With PBEsol, we obtain for the aluminum gallium oxide AlGaO<sub>3</sub> (P-1, #2) a calculated widest band gap in the vicinity of the Fermi level of 3.320 eV and a calculated occupied-unoccupied gap of 3.320 eV. Experimentally, AlGaO3 (alloy, R-3c) has a band gap of 6.45 eV (film, XPS energy-loss onset).

Calculations on a N<sub>C</sub> center in 3C-silicon carbide (substituted fraction x = 1/27) with PBEsol yield a calculated widest band gap in the vicinity of the Fermi level of 1.226 eV and a calculated occupied-unoccupied gap of 0.000 eV. In experiments on undoped SiC (3C, F-43m), the band gap is 2.4 eV (300 K).

Calculations on willemite-II silicon nitride with HSE06 yield a calculated widest band gap in the vicinity of the Fermi level of 5.562 eV and a calculated occupied-unoccupied gap of 5.562 eV. When Si3N4 (amorphous) is measured, the band gap is 5.0 eV (298 K).

With PBEsol0, we obtain for a V<sub>Ga</sub><sup>0</sup> center (site 2 of 3) in aluminum gallium nitride AlGa<sub>3</sub>N<sub>4</sub> (P3m1, #156) (calculated in a cell of 32 atoms) (remark: doubtful: the moment doesn't fit the electron count, so bands are partly filled on this k-mesh) a calculated widest band gap in the vicinity of the Fermi level of 1.940 eV, a calculated occupied-unoccupied gap of 0.000 eV, a total spin moment per cell of 1.5 μB and a maximum site-projected spin moment of 0.588 μB. Experiment gives Al0.25Ga0.75N (alloy) an optical gap of 4.2 eV (film, nanostructure, 10 K, approximate absorption edge, waveguide layer in GaN quantum dot heterostructure, photoluminescence excitation).

Calculations on a Zn<sub>Al</sub> center in indium gallium aluminum phosphide In<sub>2</sub>GaAlP<sub>4</sub> (P3m1, #156) (substituted fraction x = 1/4) with PBE (remark: doubtful) yield a calculated widest band gap in the vicinity of the Fermi level of 0.891 eV. Measurements on undoped Al0.25Ga0.25In0.5P (alloy, F-43m) find a band gap of 2.25 eV (disordered alloy, at direct-indirect crossover composition).

With LDA, we obtain for a neutral Br-on-Cl antisite in Cu2ClBr (P213) (32-atom cell) a calculated widest band gap in the vicinity of the Fermi level of 0.275 eV and a calculated occupied-unoccupied gap of 0.275 eV.

With HSEsol, we obtain for VSeO4 (P21/c) a calculated widest band gap in the vicinity of the Fermi level of 3.153 eV, a calculated occupied-unoccupied gap of 3.153 eV and a maximum site-projected spin moment of 0.712 μB.

Calculations on SnGeSiN4 (Pm) with mBJ yield a calculated widest band gap in the vicinity of the Fermi level of 2.596 eV and a calculated occupied-unoccupied gap of 2.596 eV.